Calculated properties

CrNi3 [P-6m2, hexagonal], (11-20) face, 4.9 Å thick film; GGA-PBEsol (remark: doubtful); net spin moment 0.5 μB per atom
tin(IV) oxide (SnO2) [P42/nmc, tetragonal]; MACE-MPA-0+D3(BJ) (machine-learned potential); volume per atom 11 Å3/atom; vs lab value: SnO2 (P42/mnm): volume = 11.97 Å³/atom (diffraction)
double perovskite barium yttrium tantalate [Fm-3m, cubic], (110) face, 11.9 Å thick film; r²SCAN; ionization energy 5.4 eV
cubic perovskite barium metastannate, indium dopant on a tin site, site fraction 1/8; PET-MAD-S 1.6 (machine-learned potential); energy of substitution 2.0 eV
hexagonal-diamond germanium, (11-20) face, H-terminated 6.1 Å slab; HSE; calculated minimum direct band gap 2.981 eV
TiSnS2Se2 [Cm, monoclinic], two-dimensional crystal, 1L nanosheet; r2SCAN+D3(BJ) (remark: doubtful); work function Φ 6.0 eV
ordered ZnS0.75Se0.25 [Amm2, orthorhombic]; GGA-PBE; formation energy from the elements -0.8 eV atom⁻¹
antifluorite dimagnesium stannide, (111) face, 11.7 Å thick film; GGA-PBE (remark: doubtful: it includes the strain energy of another functional's geometry); E_surf 0.4 J m⁻²
magnesium antimonate (MgSb2O6) [P42/mnm, tetragonal], (100) face, 7.1 Å thick film; DFT-LDA; ionization energy 8.5 eV
Zn3S2Se [Imm2, orthorhombic], (010) face, 17.3 Å thick film; r²SCAN; calculated minimum direct band gap 2.456 eV
galena (PbS) [Fm-3m], (001) surface, 9.0 Å film; r²SCAN; ionization energy 4.6 eV; vs lab value: PbS (Fm-3m): ionisation energy = 5 eV (photoemission threshold)
Cs3SrPb2Cl9 [P-3m1, trigonal]; GGA-PBEsol; formation energy from the elements -1.8 eV atom⁻¹